First-principles data

When Ba2N (space group R-3m) is calculated with LDA, the average volume per atom is 30.9 A^3/atom. Experimentally, it has a volume of 35.03 Å³/atom (293 K, diffraction). When IrCoSi2 (space group P21) is calculated with PET-OMat-S (machine-learned potential), the average volume per atom is 12.3 A^3/atom. When CoCuGeSi (space group Pmn2_1) is calculated with PBE, the average volume per atom is 13.3 A^3/atom. We ran PBEsol on LiNbO3-type LiO3Ta and found that its average volume per atom is 10.5 A^3/atom. In the lab, LiO3Ta (R3c) shows a volume of 10.57 Å³/atom (293 K, diffraction). When RbMg4YSb4 (space group P2/m) is calculated with PBEsol, the average volume per atom is 29.2 A^3/atom. We ran r2SCAN on Ge2IrNiPd2 (space group P2_1/m) and found that its average volume per atom is 14.6 A^3/atom. We ran PBEsol on CGe4Sn (space group Cm) and found that its average volume per atom is 20.7 A^3/atom. When δ-NW is calculated with r2SCAN, the average volume per atom is 10.2 A^3/atom. When it is measured, the volume is 10.23 Å³/atom (diffraction). When D022 TiAl3 (space group I4/mmm) is calculated with EAM (force field) (remark: doubtful: it relaxed to a cell whose proportions differ from the given one's by over 8%), the average volume per atom is 16.7 A^3/atom. When BrMoP (space group P6_3mc) is calculated with PET-MAD-S 1.6+D3(BJ) (machine-learned potential), the average volume per atom is 19.4 A^3/atom. We ran PET-OMat-S (machine-learned potential) on NiPt5Si3 (space group Amm2) and found that its average volume per atom is 14.4 A^3/atom. When HfZr3 (space group P6_3/mmc) is calculated with PBEsol, the average volume per atom is 22.2 A^3/atom. We ran MEAM (force field) on Co6Pd (space group C2/m) and found that its average volume per atom is 11.8 A^3/atom. We ran r2SCAN on InN3SiZn (space group Cc) and found that its average volume per atom is 11.8 A^3/atom. When PtSn4 (space group Ccce) is calculated with PBEsol, the average volume per atom is 23.5 A^3/atom. Experiment gives it a volume of 23.39 Å³/atom (diffraction). We ran PBE on YSc5N6 (space group C2/m) and found that its average volume per atom is 12.1 A^3/atom. We ran PBE on BaCaMoO6Sr (space group F-43m) and found that its average volume per atom is 14.8 A^3/atom. We ran PBEsol on RuIrO4 (space group P-421m) and found that its average volume per atom is 10.4 A^3/atom. When MgSe2Zn (space group P-4m2) is calculated with PET-MAD-S 1.6 (machine-learned potential), the average volume per atom is 24.5 A^3/atom. When Ag2Cl5Na3 (space group C2/m) is calculated with SevenNet-l3i5+D3(BJ) (machine-learned potential), the average volume per atom is 21.5 A^3/atom. We ran PBEsol on Mo (space group Im-3m) and found that its average volume per atom is 15.3 A^3/atom. Experiment gives Mo (Im-3m) a volume of 15.57 Å³/atom (diffraction). When CN2Ta3 (space group Cm) is calculated with r2SCAN, the average volume per atom is 11.0 A^3/atom. When Al4AsP3 (space group R3m) is calculated with PBE, the average volume per atom is 21.5 A^3/atom. When SeTeZn2 (space group P3m1) is calculated with PET-MAD-S 1.6 (machine-learned potential), the average volume per atom is 25.6 A^3/atom. When Ga2PSb (space group I-42d) is calculated with LDA, the average volume per atom is 23.4 A^3/atom. When CGe2Si4Sn (space group Pm) is calculated with PET-MAD-S 1.6 (machine-learned potential), the average volume per atom is 19.5 A^3/atom. When CoF6FeNa2 (space group C2/m) is calculated with PET-OMat-S (machine-learned potential), the average volume per atom is 12.2 A^3/atom. When C (space group R-3m) is calculated with rev-vdW-DF2, the average volume per atom is 9.0 A^3/atom. In the lab, C (Fd-3m) shows a volume of 5.67 Å³/atom (diffraction). We ran SevenNet-l3i5 (machine-learned potential) on GePb4Si (space group P4/mmm) and found that its average volume per atom is 30.0 A^3/atom. We ran SevenNet-0 (machine-learned potential) on As2CdFeNa2 (space group P-4m2) and found that its average volume per atom is 21.7 A^3/atom. When C2GeSi (space group P-4m2) is calculated with r2SCAN, the average volume per atom is 11.2 A^3/atom. We ran rigid-ion Morse (force field) on GeO4Sn (space group P2_1/c) and found that its average volume per atom is 10.6 A^3/atom.